With PBEsol, we obtain for tetragonal PbZnSnSe4 (No. 82) (-1% uniaxial deformation along [001]) a ΔE vs. the undeformed cell of 0.225 meV/atom and a uniaxial normal stress (compression negative) of -0.198 GPa.
Calculations on orthorhombic Pt2GeSi (No. 26) (+1.5% uniaxial deformation along [010]) with PBEsol yield a near-Fermi-level density of states (DOS, window half-width ≈ 0.4 eV) of 0.268 states/eV per atom, a ΔE vs. the undeformed cell of 1.705 meV/atom and a uniaxial normal stress (compression negative) of 2.390 GPa.
Calculations on ScTaO4 (P21) (on the lattice of YTaO4) with PBEsol yield an electron band mass of 2.29 m_e.
With HSE03, we obtain for trigonal Pb3HgSTe3 (No. 156) a theoretical Eg of 0.0 eV.
With HSE06@PBE, we obtain for a two-dimensional structure of germanium telluride (GeTe) (strained -1% along both in-plane axes) a theoretical smallest valence-to-conduction band gap at the same k-point of 1.138 eV.
Calculations on rhombohedral CaCo4O8 (No. 166) ([0001] axis strained by +2%, remaining dimensions unchanged) with PBE yield a magnetic moment per atom of 0.1 Bohr magnetons per atom.
With PBE+D3(BJ), we obtain for TiS2 (P-3m1) (+2% biaxial strain in the (0001) plane) an a-axis lattice constant of 3.424 angstrom, a lattice parameter c of 5.469 angstrom, a density ρ of 3.349 g/cm^3, a mean nearest-neighbour distance of 2.424 angstrom, a min. Ti–1NN distance of 2.424 angstrom and a longest Ti bond length in the first coordination shell of 2.424 angstrom. In the lab, unstrained TiS2 (CdI2 type, P-3m1) shows a = 3.412 Å. In the lab, unstrained TiS2 (P-3m1) shows a density of 3.28 g/cm³.
Calculations on monoclinic indium monoselenide (1 GPa) with PBE+D3(BJ) (remark: doubtful: the gap is so narrow that the bands may be inverted) yield an electron band mass of 0.17 m_e. When InSe (phase not stated) at ambient pressure is measured, the electron mass is 0.143 m_e.
Calculations on orthorhombic ZrSnO4 (No. 30) with r²SCAN0 yield a theoretical smallest valence-to-conduction band gap at the same k-point of 5.974 eV.
Calculations on hexagonal Na4NBr (No. 187) with PBE0 yield a theoretical Eg of 0.5 eV.
Calculations on kappa-Fe3AlC with PET-OMat-S (machine-learned potential) yield an atomic volume of 10 Å3/atom.
With r2SCAN, we obtain for tetragonal Ba3Zr2TiO9 (No. 123) a theoretical Eg of 2.2 eV.
Calculations on orthorhombic Ti2NbCo9 (No. 65) (+2.4% uniaxial deformation along [100]) with PET-MAD-S 1.6 (machine-learned potential) yield a ΔE vs. the undeformed cell of 5.990 meV/atom and a uniaxial normal stress (compression negative) of 6.837 GPa.
Calculations on In4Se3S (P-3m1) (P-3m1 order with 17% unlike pairs) with r²SCAN+D3(BJ) yield an electron band mass of 0.14 m_e.
Calculations on filled skutterudite LaFe4P12 (under biaxial strain of +1% in the (001) plane) with PBEsol yield an atomic volume of 14 Å3/atom. In the lab, unstrained LaFe4P12 (Im-3) shows a volume of 14.13 Å³/atom (diffraction).
With AM05, we obtain for TiTaVSi6 (P2) (-3% biaxial strain in the (001) plane) a near-Fermi-level density of states (DOS, window half-width ≈ 0.2 eV) of 0.266 states/eV per atom, a ΔE vs. the undeformed cell of 38.60 meV/atom and a half-trace of the in-plane stress tensor (compression negative) of -15.99 GPa.
Calculations on B1 zirconium nitride with r2SCAN yield a c44 of 128.2 GPa, a νH of 0.248, an aggregate compressional wave velocity VP of 8.114 km s⁻¹, a transverse sound velocity vt of the polycrystalline aggregate of 4.697 km s⁻¹ and a Debye characteristic temperature from elastic data of 676.9 K. Measurements on it find a C44 of 138 GPa (rock salt), a Poisson's ratio of 0.25 and a Debye temperature of 515 K (B1, calorimetric, computed per mole of metal atoms, not per mole of all atoms, low-temperature specific heat).
Calculations on cadmium tin phosphide chalcopyrite with PBEsol yield a c33 of 89.73 GPa, a c44 of 41.05 GPa, a νH of 0.299, an aggregate compressional wave velocity VP of 4.661 km s⁻¹, a transverse sound velocity vt of the polycrystalline aggregate of 2.495 km s⁻¹ and a Debye characteristic temperature from elastic data of 283.4 K. As measured, it has a Debye temperature of 264 K (chalcopyrite).
Calculations on Sc2InAlO6 (R3) with r2SCAN yield a formation energy per atom of -3.2 eV per atom.
With PBEsol, we obtain for trigonal Cd2SSe (No. 156) (+1% uniaxial deformation along [0001]) (remark: without LO-TO splitting) a maximum zone-center phonon frequency (no LO-TO splitting) of 262 cm⁻¹.
Calculations on hexagonal Mn2GaAlO5 (No. 194) with PBE+U yield a formation energy per atom of -2.3 eV per atom.
With HSE06@PBE, we obtain for paraelectric lithium niobate (No. 167) (under biaxial strain of -3% in the (11-20) plane) a theoretical smallest valence-to-conduction band gap at the same k-point of 4.482 eV. In the lab, unstrained LiNbO3 (R3c) shows a smallest direct gap of 4.0 eV (single crystal, 298 K, direct transition).
Calculations on tetragonal Ba3Pb2O7 (No. 139) with PET-OMat-S (machine-learned potential) yield a bulk modulus B of 90 GPa.
Calculations on monoclinic ZrSi3O8 (No. 10) with PBEsol yield a mean distance d_avg of the 6 nearest atoms from the Si site of 1.813 angstrom.
With rev-vdW-DF2, we obtain for rhombohedral Si3C2 (No. 160) (under biaxial strain of -3% in the (0001) plane) an atomic volume of 11 Å3/atom.
Calculations on hexagonal In2GaAlO6 (No. 187) (keeping the Sc2GaAlO6 lattice) with RPBE (remark: doubtful) yield a hole effective mass (harmonic mean over directions) of 1.731 m_e.
With PBE, we obtain for marcasite-type RuP2 (Pnnm) (remark: doubtful) a hole effective mass (harmonic mean over directions) of 0.258 m_e.
Calculations on tetragonal Zr2AgCuSi4 (No. 115) (+0.5% uniaxial deformation along [110]) with LDA yield a theoretical Eg of 0.0 eV.
Calculations on famatinite-type Ga3AlAs4 (under biaxial strain of +1.5% in the (100) plane) with PET-OMat-S (machine-learned potential) yield a lowest zone-center optical phonon frequency (negative if imaginary) of 78.26 cm⁻¹.
Calculations on a two-dimensional structure of ReSeTe with PBEsol yield a near-Fermi-level density of states (DOS, window half-width ≈ 0.2 eV) of 0.911 states/eV per atom.
With HSE06, we obtain for a two-dimensional structure of Hg2Ga2SSe3 a theoretical Eg of 0.0 eV.
Calculations on La2Ni4Zn3Ge3 (P6/mmm) (-2.4% biaxial strain in the (0001) plane) with SevenNet-0 (machine-learned potential) yield a ΔE vs. the undeformed cell of 9.756 meV/atom and a half-trace of the in-plane stress tensor (compression negative) of -4.001 GPa.